{"compound": "MgGeN2", "space_group": "R-3m", "method": "SCAN", "hole conductivity effective mass (directional harmonic mean) [mₑ]": 0.672}
{"compound": "Ca2MgWO6", "space_group": "No. 225", "method": "r2SCAN meta-GGA", "remark": "doubtful", "electron effective mass m* [mₑ]": 1.12}
{"compound": "AlB2-type ScB2", "method": "GGA-PBEsol", "D(E) averaged from about 0.2 eV below to about 0.2 eV above E_F [states/eV per atom]": 0.306, "⟨v_F⟩ [10⁵ m/s]": 6.093, "Drude plasma energy ħω_p averaged over directions [eV]": 5.667, "ħω_p,ab [eV]": 5.794, "Drude plasma energy ħω_p along the c axis [eV]": 5.403, "ρ_0λ averaged over transport directions [10⁻¹⁶ Ω m²]": 9.663}
{"compound": "B3 BeTe", "method": "PET-OMAD-S (machine-learned potential)", "G_VRH [GPa]": 38.52, "Young's modulus (Voigt–Reuss–Hill average) [GPa]": 94.69, "C11 [GPa]": 94.39, "C12 [GPa]": 40.23, "C44 [GPa]": 48.78, "frequency of the highest optical mode at Γ in the computed cell [1/cm]": 542.9, "experimental value": "BeTe (F-43m): C11 = 89 GPa (film, Raman frequencies of folded acoustic phonons)"}
{"compound": "CaSnN2", "space_group": "No. 166", "method": "GGA-PBE", "calculated minimum vertical band gap [eV]": 0.984}
{"compound": "WMoIrAg", "space_group": "No. 25", "method": "GGA-PBEsol", "bulk modulus B_0 [GPa]": 281}
{"compound": "zinc-blende AlP", "method": "HSE06 hybrid DFT", "calculated minimum vertical band gap [eV]": 4.209, "experimental value": "smallest direct gap = 3.62 eV (experimental value from Madelung's handbook)"}
{"compound": "rock-salt SrO", "method": "GW (G0W0@PBEsol)", "calculated electronic band gap [eV]": 5.0, "experimental value": "band gap = 5.8 eV"}
{"compound": "Hf2CuAl", "space_group": "No. 225", "method": "r²SCAN+SOC", "remark": "doubtful: it includes the strain energy of another functional's geometry", "heat of formation [eV per atom]": -0.2}
{"compound": "α-quartz SiO2", "system": "biaxially strained by +1.2% in the (0001) plane", "method": "PET-OMAD-S (machine-learned potential)", "orientation-averaged phonon thermal conductivity at 300 K [W/m·K]": 4.817, "phonon thermal conductivity κ_ph in the plane normal to c at 300 K [W/m·K]": 3.899, "lattice contribution to the c-axis thermal conductivity at 300 K [W/m·K]": 6.652, "directionally averaged lattice thermal conductivity at 300 K without isotope scattering [W/m·K]": 4.825, "experimental value": "unstrained SiO2 (low-quartz, P3121): thermal conductivity = 7.6 W/(m K) (298 K, average over crystal directions); unstrained SiO2 (quartz, P3121): thermal conductivity = 11 W/(m K) (single crystal, along c, 273 to 290 K); unstrained SiO2 (α-quartz, P3121): thermal conductivity = 6.2 W/(m K) (single crystal, in the basal plane, 293 K)"}
{"compound": "inverse perovskite Ti3InC", "method": "PET-OMAD-S (machine-learned potential)", "remark": "without LO-TO splitting", "maximum zone-center phonon frequency (no LO-TO splitting) [1/cm]": 653}
{"compound": "ordered PbTe0.25S0.75", "space_group": "No. 221", "method": "GGA-PBEsol", "G_VRH [GPa]": 30.08, "Young's modulus (Voigt–Reuss–Hill average) [GPa]": 76.54, "polycrystalline Poisson's ratio ν (Hill average)": 0.272, "v_L (polycrystal) [km s⁻¹]": 3.492, "polycrystalline transverse sound velocity [km s⁻¹]": 1.953, "Θ_D (elastic) [K]": 213.9}
{"compound": "antifluorite Na2Se", "method": "r2SCAN meta-GGA", "hole conductivity effective mass (directional harmonic mean) [mₑ]": 0.886}
{"compound": "Ga", "space_group": "No. 64", "method": "GGA-PBEsol", "D(E) averaged from about 0.2 eV below to about 0.2 eV above E_F [states/eV per atom]": 0.206, "Drude plasma energy ħω_p averaged over directions [eV]": 6.103, "ρ_0λ averaged over transport directions [10⁻¹⁶ Ω m²]": 16.58}
{"compound": "NiCuAl", "space_group": "No. 107", "method": "GGA-PBEsol", "atomic volume [Å3/atom]": 12}
{"compound": "zinc-blende AlSb", "system": "biaxially strained by +1% in the (001) plane", "method": "PET-OMat-S (machine-learned potential)", "strain energy E_s [meV atom⁻¹]": 1.294, "average in-plane stress (σ_xx + σ_yy)/2 (tensile > 0) [GPa]": 0.711}
{"compound": "fluorite-type PtAl2", "method": "PBEsol+SOC", "D(E) averaged from about 0.2 eV below to about 0.2 eV above E_F [states/eV per atom]": 0.390, "⟨v_F⟩ [10⁵ m/s]": 9.536}
{"compound": "3C-SiC", "method": "PET-OMAD-S (machine-learned potential)", "atomic volume [Å3/atom]": 10, "experimental value": "volume = 10.35 Å³/atom (diffraction)"}
{"compound": "rhombohedral Al4C3", "method": "GGA-PBEsol", "calculated minimum vertical band gap [eV]": 1.921}
{"compound": "β-CoAl", "method": "WC", "D(E) averaged from about 0.2 eV below to about 0.2 eV above E_F [states/eV per atom]": 0.413, "⟨v_F⟩ [10⁵ m/s]": 3.257, "Drude plasma energy ħω_p averaged over directions [eV]": 4.022, "ρ_0λ averaged over transport directions [10⁻¹⁶ Ω m²]": 17.18}
{"compound": "ordered Ga0.5Al0.5P", "space_group": "No. 156", "system": "biaxially strained by +1% in the (0001) plane", "method": "GGA-PBEsol", "bulk modulus B_0 [GPa]": 80}
{"compound": "Zr4CN3", "space_group": "No. 123", "system": "lattice fixed to that of Ti4CN3", "method": "GGA-PBE", "D(E) averaged from about 0.2 eV below to about 0.2 eV above E_F [states/eV per atom]": 0.259}
{"compound": "tetragonal PbTiO3", "system": "biaxially strained by +2.4% in the (001) plane", "method": "GW (G0W0@PBE)", "calculated electronic band gap [eV]": 3.4}
{"compound": "B2 PdCu", "space_group": "No. 221", "system": "uniaxial strain ∥ [110]: +2%, transverse dimensions constant", "method": "MEAM (force field)", "lowest optical-branch frequency at the BZ center (negative for an imaginary mode) [1/cm]": 156.7}
{"compound": "epsilon-HfH2", "system": "biaxially strained by -0.8% in the (001) plane", "method": "GGA-PBE", "D(E) averaged from about 0.2 eV below to about 0.2 eV above E_F [states/eV per atom]": 0.183, "⟨v_F⟩ [10⁵ m/s]": 4.734}
{"compound": "wurtzite BN", "system": "+2% biaxial strain parallel to (10-10), zero out-of-plane strain", "method": "GGA-PBEsol", "average nearest-neighbour interatomic distance [Å]": 1.566, "shortest B–neighbor distance in the first coordination shell [Å]": 1.566, "largest B–ligand distance in the first coordination shell [Å]": 1.608}
{"compound": "NaGe3", "space_group": "No. 221", "method": "GGA-PBEsol", "bulk modulus B_0 [GPa]": 56}
{"compound": "Pt2CuAl", "space_group": "P4/mmm", "method": "DFT-LDA", "D(E) averaged from about 0.2 eV below to about 0.2 eV above E_F [states/eV per atom]": 0.182}
{"compound": "ordered Mg0.5Zn0.5O", "space_group": "No. 123", "system": "biaxially strained by -1.2% in the (001) plane", "method": "GGA-PBE", "electron effective mass m* [mₑ]": 0.25}
{"compound": "Ag", "space_group": "No. 225", "method": "PBEsol+SOC", "⟨v_F⟩ [10⁵ m/s]": 14.12}
{"compound": "B2 YZn", "space_group": "Pm-3m", "system": "+1% biaxial strain in the (001) plane", "method": "SevenNet-0 (machine-learned potential)", "atomic volume [Å3/atom]": 23, "experimental value": "unstrained YZn (Pm-3m): volume = 22.90 Å³/atom (diffraction)"}
{"compound": "HfTiCN", "space_group": "No. 156", "method": "GGA-PBEsol", "heat of formation [eV per atom]": -1.2}